LiMgVO₄ (space group Cmcm) by LDA (remark: of the electrons alone, at long wavelengths) => refractive index 1.92, birefringence 0.0235
Ruddlesden-Popper Sr₂TiO₄ by BLYP (remark: of the electrons alone, at long wavelengths) => refractive index 2.21, birefringence 0.0765
Ni3(BO3)2 (space group Pnnm), on the r2SCAN+U structure by r2SCAN+U with independent particles and r2SCAN+U's gap, at long wavelengths => refractive index 1.94, birefringence 0.0393
double perovskite Ca₂AlTaO₆ by revPBE+D3 (remark: of the electrons alone, at long wavelengths) => refractive index 2.07, birefringence 0.0166
GdScO3 (space group Pnma) by PBEsol (remark: of the electrons alone, at long wavelengths) => refractive index 2.25, birefringence 0.0630; vs experiment: GdScO3 (Pnma): refractive index 2.17 (film, ellipsometry at 400 nm)
LiF (space group Fm-3m) by PBE0 (remark: of the electrons alone, at long wavelengths) => refractive index 1.40, birefringence 0.000; vs experiment: refractive index 1.39 (average index)
antifluorite Mg₂Si, structure relaxed at the r²SCAN level by r2SCAN with independent particles and G0W0's gap, at long wavelengths => refractive index 3.56, birefringence 0.000; vs experiment: refractive index 3.65
BaGd₂ZnO₅ (space group Pnma) by LDA (remark: of the electrons alone, at long wavelengths) => refractive index 2.22, birefringence 0.0323
rock-salt RbCl by revPBE+D3 (remark: of the electrons alone, at long wavelengths) => refractive index 1.50, birefringence 0.000; vs experiment: refractive index 1.494 (at 589 nm)
chalcocyanite (CuSO₄), after r2SCAN+U structural relaxation by HSE06 (remark: on the structure from r²SCAN+U, of the electrons alone, at long wavelengths) => refractive index 1.73, birefringence 0.0198; vs experiment: refractive index 1.733 (chalcocyanite, at 589 nm)
MgTe2O5 (space group Pbcn) by RPBE (remark: of the electrons alone, at long wavelengths) => refractive index 2.05, birefringence 0.122
rock-salt GeTe by PBE (remark: of the electrons alone, at long wavelengths) => refractive index 8.74, birefringence 0.000; vs experiment: GeTe (distorted rock-salt, R3m): refractive index 6 (electronic part, low-frequency (long-wavelength) limit)